Simulation summary

| compound | space group | system | measured | method | result |
|---|---|---|---|---|---|
| Rb₂Si₂O₅ | Ibam | - | - | HSE06 | computed electronic band gap 5.89 eV |
| ScCoC₂ | Amm2 | - | - | r2SCAN | cell volume per atom 10.4 Å^3/atom |
| (11-20) hexagonal Ni₂In surface | P6₃/mmc | treated as non-magnetic | - | r2SCAN | surface energy 1.37 J m-2 |
| HgCdBe₃Se₅ | Cc | - | - | r2SCAN+rVV10 | total magnetic moment per atom 0.00 μB/atom |
| HgIn₂GaSnP₅ | P2₁ | - | - | r2SCAN+rVV10 | bulk elastic modulus 73 GPa |
| KPr₃C₂Te₃ | C222₁ | - | - | r2SCAN+rVV10 | formation energy -1.14 eV atom⁻¹ |
| (001) Cu₇Pd₂₄InS₁₄ surface | Cm | - | - | the study of adsorption in HSE06 (starting from r2SCAN's structures) | H adsorption energy (HSE06) -0.45 eV |
| Ag31SbO16N16S8 | P1 | - | - | r2SCANh | computed band gap with SOC 1.27 eV; density 6.42 g/cm^3; decomposition energy (negative if stable) 428 meV atom⁻¹ |
| AcGaO3 | R-3c | neutral O vacancy, O-rich | - | r2SCAN | defect formation enthalpy ΔHf 5.67 eV |
| Zr₁₅Ag₂Hg₂Sb | R-3c | - | - | r2SCAN+rVV10 | cell volume per atom 21.4 Å^3/atom |
| YOsIr | Imma | - | - | r2SCAN | shear modulus of elasticity 70 GPa; Young's modulus E 190 GPa |
| KSi₁₈C₁₈H₁₂Br | P312 | - | - | HSE06 | computed electronic band gap 4.14 eV |
| InSbO₄ | I4₁md | - | - | HSE06 | computed electronic band gap 2.21 eV |
| YHfN₂ | I4₁/amd | - | - | r2SCAN | shear modulus of elasticity 161 GPa; Young's modulus E 389 GPa |
| B1 SrSe | - | - | volume 30.23 Å³/atom (diffraction) | r2SCAN+rVV10 | cell volume per atom 30.4 Å^3/atom |
| MgSc₃ZrN₅ | Cm | neutral vacancy on the N sublattice | - | r2SCAN | total magnetic moment change ΔM upon vacancy formation 0.00 μ_B |
| (01-12) K₄HgCdTe₂ surface | R-3m | - | - | r2SCAN+rVV10 | surface energy 0.28 J m-2 |
| BeWO₄N₂ | P6₃mc | - | - | G0W0 from r2SCAN | offset of the lowest direct bandgap above the fundamental bandgap in one-shot GW before excitonic corrections 0.03 eV |
| La₄C₃ | I-43d | - | - | r2SCAN+rVV10 | formation energy -0.11 eV atom⁻¹ |
| CsCu₂NbSe₂S₂ | Ama2 | - | - | HSE06 | computed electronic band gap 2.53 eV |
| (1-10) CrTe₇O₁₆ surface | P1 | - | - | r2SCAN | surface energy 0.51 J m-2 |
| Bi2Se3 | P-31c | - | Bi2Se3 (R-3m): volume 28.38 Å³/atom (diffraction) | vdW-DF3-opt2 | cell volume per atom 30.2 Å^3/atom |
| Al3Mo7N12 | P312 | - | - | r2SCAN | maximum local magnetic moment 1.40 μ_B; magnetic polarization J 0.00 T; ferromagnetic stabilization energy relative to the lowest competing magnetic order -44 meV per magnetic atom |
| Sr₄La₁₂Ni₁₆Sn₂₉Sb₃ | Cmm2 | - | - | PBEsol | density 7.61 g/cm^3; decomposition energy (negative if stable) 16 meV atom⁻¹; electronic DOS g(EF) 0.47 per eV per atom |